{"formula": "LiCuAl₂Se₄", "sg": "I4̄, No. 82", "xc": "DD-RSH-CAM", "computed Eg [eV]": 3.69}
{"formula": "CaCl₂", "sg": "R3̄m, No. 166", "xc": "r2SCAN+D3(BJ)", "computed Eg [eV]": 5.82, "measured": "CaCl2 (Pnnm): band gap 10.5 eV (single crystal, XPS and quantum yield)"}
{"formula": "YAlN₂", "sg": "P3m1, No. 156", "case": "uniaxial [11̄00] strain of +1.5%", "xc": "MS2", "computed Eg [eV]": 1.96}
{"formula": "Mg₂PtRhCu₄", "sg": "I4/mmm, No. 139", "xc": "HSEsol", "computed Eg [eV]": 0.00}
{"formula": "MoRh6Ga", "sg": "P4/mmm", "xc": "HSE06 hybrid DFT", "computed Eg [eV]": 0.00}
{"formula": "LaRhF₆", "sg": "R3̄, No. 148", "xc": "r2SCAN0", "computed Eg [eV]": 5.73}
{"formula": "Au₂Se₂BrCl", "sg": "P1, No. 1", "xc": "DFT-LDA", "computed Eg [eV]": 0.42}
{"formula": "W5Ag", "sg": "Cmmm", "case": "-1% biaxial strain in the (001) plane", "xc": "r2SCAN+D3(BJ)+SOC", "computed Eg [eV]": 0.00}
{"formula": "InAlP₂", "sg": "P4̄m2, No. 115", "xc": "HSE06 hybrid DFT", "computed Eg [eV]": 2.16, "measured": "Al0.5In0.5P (alloy, F-43m): smallest direct gap 2.69 eV (film, 5 K)"}
{"formula": "LaCu₂Ga", "sg": "R3̄m, No. 166", "xc": "HSE06 hybrid DFT", "computed Eg [eV]": 0.00}
{"formula": "LiTlC", "sg": "F4̄3m, No. 216", "xc": "revM06", "computed Eg [eV]": 0.67}
{"formula": "Cd₄SnS₅", "sg": "I4/mmm, No. 139", "case": "under 0.5 GPa pressure", "xc": "HSE06 hybrid DFT", "computed Eg [eV]": 0.00}